DFT-PBE predicts that ordered ZnS$_{0.875}$Se$_{0.125}$ (P3m1, No. 156) (-1.5% biaxial strain in the (0001) plane) has a computed band gap of 1.5 eV.

DFT-PBEsol gives anatase HfO$_2$ (remark: doubtful: it includes the strain energy of another functional's geometry) a formation enthalpy of -3.6 eV per atom. In experiments on HfO2 (monoclinic, P21/c), the formation enthalpy is -1144.7 kJ/mol (298 K).

MEAM (force field) gives FeMnNi$_2$ (Pmmm, No. 47) (-0.75% biaxial strain in the (010) plane) a volume of 12 Å3/atom.

MACE-MPA-0 (machine-learned potential) predicts that CdGa$_4$O$_8$Zn (F-43m, No. 216) has a volume of 11 Å3/atom.

HSE06@PBE predicts that HISe$_2$Y$_2$ (Pmm2, No. 25) has a computed band gap of 1.1 eV.

CHGNet 0.3.0 (machine-learned potential) predicts that M'-type GdO$_4$Ta has a volume of 13 Å3/atom. In experiments on it, the volume is 12.61 Å³/atom (diffraction).

DFT-PBE gives Al$_4$Bi$_2$O$_9$ (Pbam, No. 55) (+1% uniaxial strain along [010]) a distance from Bi to its farthest first-shell neighbor of 2.434 Å and an average Poisson strain of -0.276 %.

DFT-PBEsol gives S$_4$Se$_4$Sn$_3$Ti (Cm, No. 8) a volume of 24 Å3/atom.

DFT (LDA) gives ordered Sn$_{0.5}$Ge$_{0.5}$ (P6$_3$mc, No. 186) (+2.4% uniaxial strain along [0001]) (remark: without LO-TO splitting) a maximum zone-center phonon frequency (no LO-TO splitting) of 238 1/cm.

DFT (LDA) predicts that Co$_3$Pd$_2$ (I4/mmm, No. 139) (no spin) (remark: doubtful: it includes the strain energy of another functional's geometry) has an energy relative to the ferromagnetically initialized state of 289.7 meV per Co atom.

r2SCAN+rVV10 gives Sr3HfTi2O9 (P4/mmm) (-2.4% uniaxial strain along [001]) (remark: doubtful) an orientationally averaged effective hole mass (harmonic average) of 1.239 m₀.

DFT-r2SCAN gives ordered PbS$_{0.5}$Se$_{0.5}$ (R-3m, No. 166) a Voigt–Reuss–Hill shear modulus of 31.74 GPa, a Young's modulus E in the Hill approximation of 80.24 GPa, a second-order elastic constant C$_{11}$ of 96.86 GPa, a second-order elastic constant C$_{12}$ of 29.94 GPa and a second-order elastic constant C$_{13}$ of 43.50 GPa.